compound  symmetry  system  theory  remark  volume [Å³ per atom]  expt.
Li₂NaTaS₄  No. 111  biaxial ε∥ = +4.5%, (001) plane  MACE-MPA-0 (machine-learned potential)  -  34.9  -
PtAg₃  No. 123  -  TPSS  -  16.5  -
Cu₂CrInO₄  No. 12  -  GGA-PBEsol  not the ground state  12.1  -
Mg₆S₃OSe₂  No. 1  -  SevenNet-l3i5 (machine-learned potential)  -  21.8  -
L12 Ti₃Al  -  -  MEAM (force field)  -  17.0  Ti3Al (P63/mmc): volume 16.72 Å³/atom (300 K, diffraction)
PdNi₂Cd₃  No. 123  -  r²SCAN  -  15.4  -
Ca2Cu4SeS3  Cm  -  DFT-LDA  -  16.7  -
Ta₂CrIr  No. 123  4 GPa  HSE  -  15.0  -
Cd₂In₂O₅  No. 160  -  MACE-MPA-0 (machine-learned potential)  -  15.3  -
SbOF  No. 33  -  HSE06+D3(BJ)  -  16.9  SbOF (Pnma): volume 16.62 Å³/atom (diffraction)
ordered Ga₀.₂₅Al₀.₇₅N  No. 38  biaxial ε∥ = -0.5%, (001) plane  PET-OMAD-S (machine-learned potential)  -  10.7  -
Ba3Fe2PbS9  P-3m1  -  GGA-PBEsol  -  23.0  -
ordered MgSe₀.₇₅Te₀.₂₅  No. 8  +0.5% uniaxial strain parallel to [010]  r²SCAN  -  28.1  -
CaIr2SiSn  I4mm  -  HSE  -  18.9  -
LuRu₃B₂  No. 191  -  PET-OMat-S (machine-learned potential)  -  13.0  volume 12.88 Å³/atom (diffraction)
Ba₂CdH₆  No. 225  -  optB88-vdW  -  15.2  -
Sc2HfAlC  P4/mmm  -  MS1  -  18.1  -
MgYPdCu  No. 216  -  GGA-PBEsol  -  18.2  -
BaSrOsH6  F-43m  -  MS1  -  13.5  -
KNbS2  P-6m2  -  GGA-PBEsol  -  19.5  KNbS2 (P63/mmc): volume 19.65 Å³/atom (diffraction)
ordered HfS₀.₆SeTe₀.₄  No. 156  biaxial ε∥ = +3%, (0001) plane  rVV10  -  26.9  -
IrLiIn₂  No. 225  -  BEEF-vdW  -  17.7  volume 16.88 Å³/atom (diffraction)
Sr2ZnSi  Amm2  -  DFT-LDA  -  27.6  -
Cd₃Hg₃Se₂Te₂S₂  No. 8  -  GGA-PBEsol  -  29.1  -
Ta2V2WCr  P4mm  -  SevenNet-0 (machine-learned potential)  -  15.3  -
zincblende InN  -  +1.2% uniaxial strain parallel to [111]  r²SCAN  -  15.8  unstrained InN (P63mc): volume 15.39 Å³/atom (diffraction)
YLuCu2Te4  P2/m  -  r2SCAN+D3(BJ)-ATM  -  27.3  -
LaIn₂BiTe₄  No. 10  biaxial ε∥ = +1.2%, (001) plane  GGA-PBEsol  -  34.2  -
B2 NiMn  -  +1.5% uniaxial strain parallel to [001]  r²SCAN  -  12.5  unstrained NiMn (Pm-3m): volume 13.23 Å³/atom (diffraction)
Sr₂ZrMnO₆  No. 225  -  PBEsol+U  not the ground state  12.3  -
KAgTe  No. 129  -  r²SCAN  -  30.6  -
LaAuTe₂  No. 58  -  BEEF-vdW  -  36.0  -